Simulation summary

| Formula | Symmetry | Theory | Remark | Highest Γ-point phonon frequency [1/cm] | expt. |
|---|---|---|---|---|---|
| In3 P2 Sb1 | I4/mmm, no. 139 | DFT (PBEsol) | without LO-TO splitting | 243 | In3 P2 Sb1 (alloy, F-43m): highest zone-centre phonon = 295 cm⁻¹ (film, room-temperature Raman scattering) |
| Ag1 Cd1 S4 Sb1 | I-4, no. 82 | DFT (PBEsol) | without LO-TO splitting | 361 | - |